Computed values

## zinc-blende aluminum antimonide
HSE06+D3 results
volume: 28.2 Å3/atom
measured: volume 28.86 Å³/atom (diffraction)

## Ni$_3$Nb (space group Pmmn, #59)
LDA results
volume: 11.6 Å3/atom
measured: volume 12.32 Å³/atom (diffraction)

## europium phosphate (space group P2$_1$/c, #14)
BLYP results
volume: 12.8 Å3/atom
measured: volume 11.57 Å³/atom (diffraction)

## C15 Rh$_2$Ho
AM05 results
volume: 16.9 Å3/atom
measured: volume 17.06 Å³/atom (diffraction)

## 2MC-Sb$_5$O$_7$I
r²SCAN0 results
volume: 19.9 Å3/atom
measured: volume 19.20 Å³/atom (diffraction)

## In4Se3 (space group Pnnm)
PBE+D3 results
volume: 27.5 Å3/atom

## L12 AuCu$_3$ (space group Pm-3m, #221)
r²SCAN+rVV10 results
volume: 12.8 Å3/atom
measured: volume 13.08 Å³/atom (diffraction)

## ZnAs2 (space group P21/c)
AM05 results
volume: 23.1 Å3/atom
measured: volume 23.29 Å³/atom (diffraction)

## Tl6SI4 (space group P4/mnc)
RPBE results
remark: it relaxed far from the starting structure
volume: 49.9 Å3/atom
measured: volume 36.69 Å³/atom (293 K, diffraction)

## TlSe-type thallium monosulfide
PBEsol results
volume: 25.3 Å3/atom
measured: volume 25.76 Å³/atom (diffraction)

## AuCu3-type Pt$_3$Lu
PBE+D3 results
volume: 16.4 Å3/atom
measured: volume 16.33 Å³/atom (diffraction)

## NiAs-type SnPt
vdW-DF3-opt2 results
volume: 20.5 Å3/atom
measured: volume 19.81 Å³/atom (diffraction)

## Ca10Ge16B6O51 (space group Pba2)
BLYP results
volume: 12.1 Å3/atom

## strontium pyroniobate (space group Cmc2$_1$, #36)
BLYP results
volume: 14.8 Å3/atom
measured: volume 13.58 Å³/atom (diffraction)

## α-dibismuth trimolybdenum dodecaoxide
LAK results
remark: it relaxed far from the starting structure
volume: 15.0 Å3/atom
measured: volume 14.13 Å³/atom (296 K, diffraction)

## A15 AlMo$_3$
RPBE results
volume: 15.5 Å3/atom

## Rb2AgVS4 (space group Fddd)
PBE0 results
volume: 29.2 Å3/atom
measured: volume 28.16 Å³/atom (diffraction)

## europium(II) tungstate (space group I4$_1$/a, #88)
PBE results
volume: 14.6 Å3/atom

## chalcopyrite copper aluminum disulfide
PBE+D3 results
volume: 18.1 Å3/atom
measured: volume 18.38 Å³/atom (diffraction)

## tungsten tetraboride (space group P6$_3$/mmc, #194)
r²SCAN+D3 results
volume: 8.2 Å3/atom

## A15 triniobium aluminide
PBEsol results
volume: 17.0 Å3/atom

## cubic SrF2 (space group Fm-3m)
r²SCAN+D4 results
volume: 16.1 Å3/atom
measured: volume 16.26 Å³/atom (diffraction)

## GaPd$_2$ (space group Pnma, #62)
revPBE results
volume: 15.3 Å3/atom
measured: volume 14.43 Å³/atom (295 K, diffraction)

## LuCd$_4$O$_{10}$B$_3$ (space group Cm, #8)
HSE06 results
volume: 11.8 Å3/atom
measured: volume 11.77 Å³/atom (293 K, diffraction)